Computed values

evGW0@r²SCAN predicts that LiSnBr3 in #161 has a theoretical largest eigenvalue gap in the neighborhood of the Fermi level of 4.834 eV and a theoretical highest occupied to lowest unoccupied eigenvalue gap of 4.834 eV. HSE06+D3(BJ) gives a neutral S-on-Te antisite (site 4 of 4) in Hf4SSe3Te4 in #6 (24-site supercell) a theoretical largest eigenvalue gap in the neighborhood of the Fermi level of 0.273 eV and a theoretical highest occupied to lowest unoccupied eigenvalue gap of 0.273 eV. r²SCAN predicts that a Sb dopant on a Se site in BeZn3Se4 in #215 (site fraction 1/16) has a theoretical largest eigenvalue gap in the neighborhood of the Fermi level of 1.923 eV and a theoretical highest occupied to lowest unoccupied eigenvalue gap of 0.000 eV. Experiment gives undoped ScCuO2 (phase not stated) a band gap of 3.5 eV. HSE06 predicts that a Si dopant on an O site in 2H-ScCuO2 (Si doping level: 6.25%) has a theoretical largest eigenvalue gap in the neighborhood of the Fermi level of 1.445 eV and a theoretical highest occupied to lowest unoccupied eigenvalue gap of 0.657 eV. HSE06 predicts that a neutral H interstitial defect in Cd4SSeTe2 in #115 (32-site supercell) has a theoretical largest eigenvalue gap in the neighborhood of the Fermi level of 1.323 eV and a theoretical highest occupied to lowest unoccupied eigenvalue gap of 0.000 eV. Measurements on undoped MgSiAs2 (I-42d) find an optical gap of 1.83 eV (at an unstated temperature). GGA-PBEsol gives a Bi dopant on a Mg site in chalcopyrite MgSiAs2 in #122 (site fraction 1/16) a theoretical largest eigenvalue gap in the neighborhood of the Fermi level of 0.546 eV and a theoretical highest occupied to lowest unoccupied eigenvalue gap of 0.000 eV. TM predicts that a Br dopant on a F site (site 1 of 4) in MgAu2F8 in #14 (site fraction 1/32) has a theoretical largest eigenvalue gap in the neighborhood of the Fermi level of 1.637 eV and a theoretical highest occupied to lowest unoccupied eigenvalue gap of 1.637 eV. In the lab, FePO4 (Pnma) shows an ordered moment of 4.15 μB (for Fe, at 2 K, by neutron diffraction, on a powder). HSE06 gives FePO4 in #5 a theoretical largest eigenvalue gap in the neighborhood of the Fermi level of 4.322 eV, a theoretical highest occupied to lowest unoccupied eigenvalue gap of 4.322 eV and a largest on-site spin moment of 4.197 μ_B.